First-principles data

## CrTiCN [No. 8]
MACE-MPA-0 (machine-learned potential) results
mean atomic volume: 8.8 Å³/atom

## TaGe [No. 216]
PET-MAD-S 1.6 (machine-learned potential) results
mean atomic volume: 24.5 Å³/atom

## B₅P₃As₂ [No. 160]
PBEsol results
mean atomic volume: 12.4 Å³/atom

## GaAlN₂ [No. 156], ordered, space group P3m1, 50% unlike pairs
revPBE results
mean atomic volume: 11.6 Å³/atom

## MoTe4Br [P-1], at 2 GPa
r²SCAN+D3(BJ) results
mean atomic volume: 28.3 Å³/atom

## ZrWO2 [P-6], at 2 GPa
MACE-MPA-0 (machine-learned potential) results
remark: doubtful: it relaxed to a cell whose proportions differ from the given one's by over 8%
mean atomic volume: 12.7 Å³/atom

## In₈P₃As₅ [No. 6], ordered, space group Pm, 46% unlike pairs
GFN1-xTB (tight binding) results
mean atomic volume: 27.5 Å³/atom

## SrCaF₄ [No. 166]
PET-MAD-S 1.6 (machine-learned potential) results
mean atomic volume: 14.9 Å³/atom

## NaSbBr₂Cl₂ [No. 6], biaxially strained by +2% in the (100) plane
PBE+D3(BJ) results
mean atomic volume: 30.2 Å³/atom

## SnSi2 [I-4m2], -1.6% biaxial strain in the (110) plane
PET-MAD-S 1.6 (machine-learned potential) results
mean atomic volume: 24.3 Å³/atom

## CsBiF₄ [No. 166], at 6 GPa
CHGNet 0.3.0 (machine-learned potential) results
mean atomic volume: 18.3 Å³/atom

## PdCo₅Al₆ [No. 12]
MACE-MPA-0 (machine-learned potential) results
mean atomic volume: 12.1 Å³/atom

## V2WMoS8 [Pmm2]
PBE+D3(BJ) results
mean atomic volume: 16.8 Å³/atom

## TiGeO₄ [No. 65], biaxially strained by +1% in the (100) plane
PBE results
mean atomic volume: 10.4 Å³/atom

## AlB3N2P2 [Pmm2]
r²SCAN+rVV10 results
mean atomic volume: 13.2 Å³/atom

## HfNbV2O8 [C2/m], -1.2% biaxial strain in the (100) plane
PET-OMat-S (machine-learned potential) results
mean atomic volume: 11.5 Å³/atom

## InGa₂BSb₄ [No. 25]
PET-OMat-S (machine-learned potential) results
mean atomic volume: 28.3 Å³/atom

## hexagonal delafossite YCuO₂
LDA results
mean atomic volume: 14.7 Å³/atom

## copper(I) gallium oxide [No. 99]
r²SCAN+rVV10 results
mean atomic volume: 12.0 Å³/atom
lab value: CuGaO2 (R-3m): volume 11.32 Å³/atom (diffraction)

## WNbSe3Te [P3m1], +3% biaxial strain in the (0001) plane
rev-vdW-DF2 results
mean atomic volume: 23.4 Å³/atom

## NbAg₃ [No. 221]
LDA results
mean atomic volume: 16.7 Å³/atom

## Ba₂PbGeF₁₂ [No. 12]
PET-MAD-S 1.6 (machine-learned potential) results
mean atomic volume: 14.9 Å³/atom

## CdMg₃S₂Se₂ [No. 35], biaxially strained by +0.75% in the (001) plane
PBE results
mean atomic volume: 26.0 Å³/atom

## CoZrN2Cl [F222]
MACE-MPA-0 (machine-learned potential) results
remark: doubtful: it relaxed to a cell whose proportions differ from the given one's by over 8%
mean atomic volume: 14.8 Å³/atom

## GeSi₉ [No. 119]
LDA results
mean atomic volume: 20.2 Å³/atom

## rock-salt strontium monoselenide [No. 225]
SevenNet-l3i5 (machine-learned potential) results
mean atomic volume: 31.3 Å³/atom
lab value: volume 30.23 Å³/atom (diffraction)

## cubic perovskite barium metagermanate [No. 221], at 2 GPa
rigid-ion Morse (force field) results
mean atomic volume: 11.9 Å³/atom

## FeCrSiGe [No. 4], biaxially strained by +0.5% in the (100) plane
MACE-MPA-0 (machine-learned potential) results
mean atomic volume: 12.5 Å³/atom

## CrZrN₂ [No. 123]
r2SCAN results
mean atomic volume: 10.9 Å³/atom

## Cu2PbNP [P4/mmm]
PET-OMat-S (machine-learned potential) results
mean atomic volume: 16.4 Å³/atom

## GeSb₂Se₄ [No. 119], at 1 GPa
PBEsol results
mean atomic volume: 25.0 Å³/atom

## As4S3Te3 [R3m]
MACE-MPA-0+D3(BJ) (machine-learned potential) results
mean atomic volume: 24.6 Å³/atom